Simulation summary

Experimentally, InF3 (R-3c) has a volume of 15.19 Å³/atom (diffraction). With DFT-LDA, we obtain for indium(III) fluoride (Pm-3m) a volume of 17.0 Å³/atom.

Experiment gives TlCl (Pm-3m) a volume of 29.68 Å³/atom (diffraction). Calculations on rock-salt thallium(I) chloride with WC yield a volume of 31.2 Å³/atom.

Calculations on NiAg2Hg (C2/m) (-0.8% biaxial strain in the (100) plane) with MACE-MPA-0 (machine-learned potential) yield a volume of 17.1 Å³/atom.

Measurements on VC (Fm-3m) at ambient pressure find a volume of 9.14 Å³/atom (diffraction). Calculations on cubic vanadium monocarbide (under 20 GPa pressure) with DFT-LDA yield a volume of 8.1 Å³/atom.

When unstrained Cu3AsS4 (Pmn21) is measured, the volume is 18.27 Å³/atom (diffraction). With r2SCAN meta-GGA, we obtain for Cu3AsS4 (Pmn21) (+1.6% biaxial strain in the (001) plane) a volume of 18.5 Å³/atom.

As measured, SiC (P3m1) has a volume of 10.33 Å³/atom (diffraction). With PET-OMAD-S (machine-learned potential), we obtain for 33R-silicon carbide a volume of 10.4 Å³/atom.

Measurements on unstrained SiO2 (P1) find a volume of 14.74 Å³/atom (diffraction). Calculations on silicon dioxide (P1) (biaxially strained by +0.5% in the (001) plane) with PET-MAD-S 1.6 (machine-learned potential) yield a volume of 17.1 Å³/atom.

With DFT (PBE), we obtain for CRe2SiY (Cmcm) a volume of 15.7 Å³/atom.

Calculations on CuPt-type As2GaIn (biaxially strained by +0.5% in the (0001) plane) with DFT (PBE) yield a volume of 26.9 Å³/atom.

With PBE+D3(BJ), we obtain for AlAs3B2 (P-6m2) a volume of 17.6 Å³/atom.

Experiment gives unstrained ZnSiO3 (C2/c) a volume of 11.05 Å³/atom (diffraction). With PET-OMat-S (machine-learned potential), we obtain for zinc metasilicate (Ibam) (+1.2% uniaxial deformation along [001]) a volume of 14.4 Å³/atom.

Calculations on CdO4Zn3 (Amm2) (biaxially strained by +0.5% in the (001) plane) with DFT (PBE) yield a volume of 13.5 Å³/atom.

With DFT (PBEsol), we obtain for Ge4PbSn5 (R3m) a volume of 30.5 Å³/atom.

Calculations on HfWO5 (Pm) with DFT (PBE) yield a volume of 13.8 Å³/atom.

Calculations on titanium orthosilicate (P-6m2) with MACE-MPA-0 (machine-learned potential) yield a volume of 20.9 Å³/atom.

Experimentally, unstrained ZnSe (P63mc) has a volume of 22.39 Å³/atom (diffraction). With DFT (PBE), we obtain for wurtzite ZnSe (P63mc) (+1% uniaxial strain along [0001]) a volume of 23.6 Å³/atom.

Calculations on BaCaCd4Sb4 (P2/m) with DFT (PBE) yield a volume of 31.5 Å³/atom.

With GFN1-xTB (tight binding), we obtain for Ga3ScO6 (Cm) a volume of 10.8 Å³/atom.

With PBE+D3(BJ), we obtain for SeTaTe3W (Pm) a volume of 23.8 Å³/atom.

Calculations on Ge5P8Si (Pm) (under 2 GPa pressure) with AM05 yield a volume of 21.6 Å³/atom.

Calculations on F6MnNaV (P42nm) with MACE-MPA-0 (machine-learned potential) yield a volume of 13.7 Å³/atom.

With revPBE, we obtain for Ag2MnSi (Fm-3m) a volume of 16.8 Å³/atom.

In the lab, unstrained TiNi (P21/m) shows a volume of 13.73 Å³/atom (diffraction). With DFT-LDA, we obtain for nickel titanium (P4/nmm) (biaxially strained by +1% in the (001) plane) a volume of 12.8 Å³/atom.

In experiments on unstrained O5TaV (Pnma), the volume is 16.19 Å³/atom (diffraction). With PET-OMat-S (machine-learned potential), we obtain for O5TaV (Pmn21) (biaxially strained by -3% in the (100) plane) a volume of 12.9 Å³/atom.

When unstrained MnCO3 (R-3c) is measured, the volume is 10.29 Å³/atom (295 K, diffraction). With DFT (PBE), we obtain for rhodochrosite (manganese(II) carbonate) (R-3c) (biaxially strained by -1.5% in the (10-10) plane) a volume of 10.4 Å³/atom.

With DFT-LDA, we obtain for NiSiH6 (P4/mmm) a volume of 8.0 Å³/atom.

Calculations on Co2GeSi (P21) with CHGNet 0.3.0 (machine-learned potential) yield a volume of 11.6 Å³/atom.

With DFT (PBE), we obtain for SSeSnZn (P4/mmm) a volume of 22.3 Å³/atom.

With DFT-LDA, we obtain for IGZO (R3m) (-4.5% uniaxial deformation along [0001]) a volume of 11.1 Å³/atom.

With revPBE, we obtain for CrNbS4 (Cmmm) (no spin) a volume of 18.8 Å³/atom.

Measurements on AuCu3 (Pm-3m) find a volume of 13.08 Å³/atom (diffraction). With DFT (PBE), we obtain for L12 AuCu3 (Pm-3m) a volume of 13.5 Å³/atom.

Calculations on Au2Sc (P6/mmm) (under 3 GPa pressure) with rSCAN yield a volume of 18.6 Å³/atom.